Computed values

crystal & space group & lab value & theory & band gap E$_g$ neglecting spin-orbit coupling (r2SCAN) [eV] \\
\hline
CsNaO$_4$Se & P6$_3$, hexagonal & - & r2SCAN & 4.67 \\
F$_6$MgRb$_4$ & R-3c, rhombohedral & - & r2SCAN & 6.46 \\
Br$_6$Cs$_3$Rb$_2$Tl & C2/m, monoclinic & - & r2SCAN & 4.20 \\
C$_{16}$H$_{19}$N$_2$Sb & P-1, triclinic & - & r2SCAN & 2.37 \\
CaPbF6 & Fm-3m & - & r2SCAN & 4.52 \\
B$_2$CaH$_{13}$N$_3$ & P2$_1$/c, monoclinic & - & r2SCAN & 5.09 \\
Cl$_6$HgIrTl & P312, trigonal & - & r2SCAN & 1.91 \\
O$_6$PbV$_2$ & C2/m, monoclinic & O6PbV2 (Pnma): band gap 2.6 eV & r2SCAN & 2.38 \\